Simulation summary

| Formula | Space group | Case | Theory | Calculated band gap [eV] | lab value |
|---|---|---|---|---|---|
| SrNb2Se4 | Pbcm | start: r²SCAN | GW (G0W0 from r²SCAN) | 1.01 | - |
| InAl2As3 | Cc | - | G0W0 with spin-orbit coupling | 2.15 | - |
| YRh3O6 | P212121 | - | HSE06 | 2.75 | - |
| SrBiO2Cl | I4mm | - | HSE06 | 3.12 | SrBiO2Cl (Cmcm): band gap 3.5 eV (powder) |
| Ag2Te | P212121 | - | HSE06 | 0.52 | Ag2Te (P21/c): band gap 0.06 eV |
| Ag3ScSb2S6 | R3 | - | HSE06 | 1.86 | - |
| Cu2SeS | P-3m1 | - | r²SCAN | 0.00 | - |
| VBO4 | I-4 | - | HSE06 | 4.55 | - |